crystal & symmetry & case & functional & remark & result & experiment \\
\hline
NbMo2Al12 & Cm & - & mBEEF & - & density of states N(E) averaged over approximately EF ± 0.4 eV 0.398 states/eV per atom & - \\
Ba3SSe2 & C2/c & - & DFT (r2SCAN) & - & calculated largest gap near EF 2.416 eV; calculated HOMO-LUMO energy gap ΔEHL 2.416 eV & - \\
BaPb7Si4O16 & Pm & - & DFT (r2SCAN) & - & average nearest-neighbor distance for barium atoms 2.621 angstrom; average nearest-neighbor distance for lead atoms 2.298 angstrom & - \\
Pt3Cu2 & R-3m & - & DFT (r2SCAN) & - & ΔHf -0.14 eV atom⁻¹ & - \\
Ti3CrC4 & R-3m & Mo substituting for Ti (site 2 of 2), 1 in 12 & hybrid DFT (HSE06) & doubtful & substitution energy E_sub 1.39 eV & - \\
Sc8Ag3AuHg2Al2 & Cm & - & hybrid DFT (HSE06) & - & ΔHf -0.49 eV atom⁻¹ & - \\
Al2SiSe & I-42d & - & DFT (r2SCAN) & - & harmonic mean of the directional hole effective masses 0.565 m_0; G_VRH 36.26 GPa; E_Hill 91.92 GPa; C11 97.05 GPa; C12 51.85 GPa; C13 48.01 GPa & - \\
diiron boride & I4/mcm & Ga substituting for B, 25% Ga & hybrid DFT (HSE06) & - & density of states N(E) averaged over approximately EF ± 0.4 eV 0.303 states/eV per atom; spin polarization around the Fermi energy -22.26 %; total spin moment ms of the cell 22.03 μB; largest local magnetic moment (spin contribution) 3.018 μB & - \\
K2FeRuO6 & R3m & - & PET-OMat-S (machine-learned potential) & - & Debye temperature from elastic wave velocities 364.3 K & - \\
lithium tantalate & P-1 & N substituting for O (site 2 of 3), 1 in 18 & DFT-LDA & - & calculated largest gap near EF 3.201 eV; calculated HOMO-LUMO energy gap ΔEHL 0.270 eV & undoped LiTaO3 (R3c): band gap 4.8 eV (powder, UV-vis diffuse reflectance) \\
HfSnS4 & C2/c & - & PET-OMAD-S+D3(BJ) (machine-learned potential) & - & bulk modulus K 43 GPa & - \\
Zr6AlAs2 & - & thin film exposing the (10-10) face, about 13 Å thick (on the ordered crystal's own axes), with Ti for the outermost Zr & HISS & - & electron work function 3.46 eV & - \\